Computed values

- rutile germanium(IV) oxide (P4$_{2}$/mnm), pressurized to 2.5 GPa: PET-OMat-S (machine-learned potential) volume 9.6 Å³/atom [observed: GeO2 (P42/mnm) at ambient pressure: volume = 9.22 Å³/atom (diffraction)]
- B1 zirconium(III) nitride: PBEsol volume 11.8 Å³/atom [observed: volume = 11.99 Å³/atom (diffraction)]
- trigonal InGa$_{3}$Te$_{4}$ (P3m1): PET-OMat-S+D3(BJ) (machine-learned potential) volume 31.1 Å³/atom
- tetragonal Cd$_{2}$ZnS$_{3}$ (I$\bar{4}$m2), -1.5% biaxial strain parallel to (001): PBE volume 23.6 Å³/atom
- Al2PAs (P3m1), at 1 GPa: GFN1-xTB (tight binding) volume 21.2 Å³/atom
- trigonal ZrSi$_{2}$C$_{2}$Sn (P3m1): PBEsol volume 15.5 Å³/atom
- beta′-AgZn (Pm-3m), +2% uniaxial strain along [111]: r²SCAN+D3(BJ)-ATM volume 15.5 Å³/atom [observed: unstrained AgZn (Pm-3m): volume = 15.72 Å³/atom (diffraction)]
- orthorhombic LiZrNbAu (Pmm2): PBE volume 18.0 Å³/atom